Q: What does rev-vdW-DF2 give for 2H-WSe2?
A: The bulk modulus is 51 GPa.
Measurements on it find a bulk modulus of 72 GPa.

Task: estimate the PBE result for ordered MnSe0.75Te0.25 in Pmm2 (-3.6% axial strain along [100] at fixed cross-section).
Answer: mean distance to the nearest neighbour 2.645 Å, shortest distance from Mn to its first shell of neighbours 2.607 Å and longest distance from Mn to its first shell of neighbours 3.244 Å

Q: What does HSE06@PBE give for HfO2 in P42/nmc?
A: The computed smallest direct gap is 6.587 eV.
Experimentally, HfO2 (monoclinic, P21/c) has a smallest direct gap of 5.61 eV (powder, 300 K, diffuse reflectance).

Q: What does LDA give for LaLuY2O6 in Pm?
A: The hole mass (harmonic mean over directions) is 1.072 m_e.

Q: What does PBEsol give for YSc2N3 in C2/c?
A: The energy relative to the Immm order is -0.161 meV/atom.

Task: estimate the Tersoff (force field) result for 14H-SiC (-0.8% (0001) biaxial strain).
Answer: volume 9.9 Å³/atom
Experimentally, unstrained SiC (P3m1) has a volume of 10.35 Å³/atom (diffraction).

Task: estimate the PW91 result for a 2D form of ZrSSe.
Answer: computed smallest direct gap 1.242 eV

Q: What does PBE give for a 2D form of MnFeP2S6?
A: The ionization energy is 5.24 eV.

Task: estimate the rigid-ion Morse (force field) result for SrTiO3 in P4mm (at 10 GPa).
Answer: volume 11.5 Å³/atom
Measurements on SrTiO3 (Pm-3m) at ambient pressure find a volume of 11.91 Å³/atom (diffraction).

Q: What does rVV10 give for ordered WSe0.5Te1.5 in P3m1?
A: The lattice constant a is 3.534 Å, the lattice constant c is 13.99 Å, the density is 9.104 g/cm³, the mean distance to the nearest neighbour is 2.708 Å, the shortest distance from Se to its first shell of neighbours is 2.605 Å and the longest distance from Se to its first shell of neighbours is 2.605 Å.

Task: estimate the HSE06@PBE result for Tl2ZnBr4 in P21.
Answer: computed smallest direct gap 4.384 eV

Task: estimate the MACE-MPA-0 (machine-learned potential) result for ordered Mg0.375Hg0.625O in Pm.
Answer: energy of formation -1.21 eV/atom

Q: What does r2SCAN give for NaAgSe in P4/nmm?
A: The elastic constant C11 is 62.22 GPa, the elastic constant C12 is 25.29 GPa, the elastic constant C13 is 31.94 GPa, the elastic constant C33 is 60.74 GPa and the elastic constant C44 is -37.90 GPa.

Task: estimate the GFN1-xTB (tight binding) result for W2MoS6 in Cm (-1.2% (001) biaxial strain).
Answer: mean electron mass 0.83 m_e

Task: estimate the HSE06@PBE result for BPS4 in I222 (+3.6% biaxial strain in the (001) plane, other dimensions held).
Answer: computed smallest direct gap 3.403 eV
Experiment gives unstrained BPS4 (alloy, Ibam) a band gap of 3.3 eV (UV-vis-NIR spectroscopy).

Task: estimate the PBE result for SnSi5C6 in Cm (-1.2% (001) biaxial strain).
Answer: mean electron mass 0.29 m_e

Q: What does PBE give for Al5NP4 in Imm2 (uniaxial [010] strain of -1.6%)?
A: The mean electron mass is 0.45 m_e.

Q: What does PBEsol give for rutile-type RuO2?
A: The density of states within about 0.2 eV of the Fermi level is 0.597 states/eV per atom.

Q: What does PET-MAD-S 1.6 (machine-learned potential) give for BaSrZr2S6 in P-6m2 (at 2 GPa)?
A: The volume is 24.1 Å³/atom.

Q: What does PBE+D3(BJ) give for Janus SnSSe (-2.4% (0001) biaxial strain)?
A: The computed band gap is 0.63 eV.
Experiment gives SnSSe (alloy, P-3m1) a band gap of 1.59 eV (nanostructure, diffuse reflectance).

Q: What does MACE-MPA-0 (machine-learned potential) give for RhCo3 in Cmmm (+1.6% biaxial strain in the (010) plane)?
A: The energy relative to the unstrained cell is 5.018 meV/atom and the mean in-plane stress, positive in tension is 3.896 GPa.

Q: What does PBEsol give for ordered Cd0.75Zn0.25S0.25Se0.75 in Cm?
A: The mean electron mass is 0.07 m_e.

Task: estimate the LDA result for NaNbO3 in Amm2.
Answer: volume 12.1 Å³/atom
Measurements on NaNbO3 (Pbcm) find a volume of 11.88 Å³/atom (diffraction).

Task: estimate the r2SCAN result for Mn6AuGaC2 in P4/mmm.
Answer: density of states at the Fermi level 0.432 states/eV per atom, spin polarisation near the Fermi level -22.60 % and largest spin moment on one atom 3.014 μB